DFT results

vdW-DF-cx gives SbTaS4 (space group Cm, no. 8) (pressure: 4.5 GPa) a density of states within about 0.2 eV of the Fermi level of 0.267 states/eV per atom. MACE-MPA-0 (machine-learned potential) predicts that Ga2B3N4As (space group Imm2) (remark: doubtful: it relaxed to a cell whose proportions differ from the given one's by over 8%) has a lowest optical phonon at the zone centre (negative if imaginary) of 106.6 cm⁻¹. DFT-LDA gives ReO3-type WO3 (remark: doubtful: it includes the strain energy of another functional's geometry) an energy relative to the Im-3 structure of 0.60 meV/atom. HSE06 hybrid DFT gives Ge2BiInS5 (space group P3m1, no. 156) a calculated band gap of 0.27 eV. DFT-LDA predicts that IrMoSi (space group F-43m, no. 216) has a lowest optical phonon at the zone centre (negative if imaginary) of 250.5 cm⁻¹. vdW-DF-cx gives ZnHf3 (space group Pmm2, no. 25) an energy of formation of -0.02 eV/atom. DFT (PBEsol) gives NiCo2TiSi2 (space group Pmc2_1, no. 26) ([100] axis strained uniaxially by -1.5%) a lattice constant a of 3.464 Å, a lattice constant b of 7.624 Å, a lattice constant c of 5.184 Å, a density of 6.807 g/cm³, a mean distance to the nearest neighbour of 2.345 Å and a shortest distance from Ti to its first shell of neighbours of 2.485 Å. DFT (PBEsol) gives PtTa3Si4 (space group Pm, no. 6) a lattice constant a of 5.039 Å, a lattice constant b of 3.877 Å, a lattice constant c of 6.247 Å, a density of 11.71 g/cm³, a mean distance to the nearest neighbour of 2.470 Å and a β of the conventional cell of 98.85 °. DFT (PBE) predicts that 10H-ZnS has a volume of 20.2 Å³/atom. As measured, it has a volume of 19.76 Å³/atom (10-layer polytype, diffraction). DFT-LDA gives WMoSe4 (space group P-6m2) (-2.25% uniaxial strain along [0001], other dimensions held) an energy relative to the unstrained cell of 2.357 meV/atom and a uniaxial stress, positive in tension of -1.576 GPa. DFT (PBEsol) gives Na3Cl2Br (space group I4/mmm) (+3% biaxial strain in the (110) plane) an energy relative to the unstrained cell of 5.554 meV/atom and a mean in-plane stress, positive in tension of 1.436 GPa. mBJ predicts that HfBaSi3O9 (space group P-6c2, no. 188) (under biaxial strain of +1.6% in the (0001) plane) (remark: doubtful) has a mean electron mass of 2.45 m_e. DFT (PBE) gives Al6P5As (space group P3m1) a hole mass (harmonic mean over directions) of 0.390 m_e. PET-MAD-S 1.6 (machine-learned potential) gives In4GaP3As2 (space group R3m) (+2.4% biaxial strain in the (0001) plane, other dimensions held) an energy relative to the unstrained cell of 13.08 meV/atom and a mean in-plane stress, positive in tension of 3.211 GPa. rev-vdW-DF2 predicts that Sn3MoS8 (space group R-3m, no. 166) has a calculated band gap of 0.00 eV. r2SCAN meta-GGA predicts that CuAl2 (space group I4/mmm, no. 139) (pressure: 3 GPa) has a density of states within about 0.2 eV of the Fermi level of 0.350 states/eV per atom. rev-vdW-DF2 gives hexagonal BN (under biaxial strain of -1.5% in the (0001) plane) a calculated band gap of 3.66 eV. Experiment gives unstrained BN (hexagonal, P63/mmc) a band gap of 5.95 eV. MACE-MPA-0+D3(BJ) (machine-learned potential) predicts that AlN (space group F-43m) (+1% biaxial strain in the (111) plane) has an energy relative to the unstrained cell of 3.174 meV/atom and a mean in-plane stress, positive in tension of 4.760 GPa. PET-OMat-S (machine-learned potential) predicts that Nb2TiZrN4 (space group R3m, no. 160) has a shear modulus (Hill average) of 113.8 GPa, a Young's modulus (Hill average) of 297.9 GPa, an elastic constant C11 of 390.8 GPa, an elastic constant C12 of 157.0 GPa, an elastic constant C13 of 218.7 GPa and an elastic constant C33 of 373.3 GPa. r2SCAN meta-GGA predicts that a 2D sheet of TaTiS2Te2 has a density of states within about 0.2 eV of the Fermi level of 0.547 states/eV per atom. DFT-LDA predicts that Al2PAs (space group R3m) (remark: doubtful: it includes the strain energy of another functional's geometry) has an energy of formation of -0.53 eV/atom. DFT (PBEsol) predicts that WCuBa2O6 (space group Fm-3m, no. 225) has a density of states within about 0.2 eV of the Fermi level of 0.404 states/eV per atom. DFT-LDA gives Sn2NiCo (space group Pmm2, no. 25) a density of states within about 0.2 eV of the Fermi level of 0.634 states/eV per atom, a mean Fermi velocity of 2.890 10⁵ m/s, a spin polarisation near the Fermi level of -43.52 % and a largest spin moment on one atom of 0.343 μB. revPBE gives InBSb2 (space group P3m1) a volume of 27.2 Å³/atom.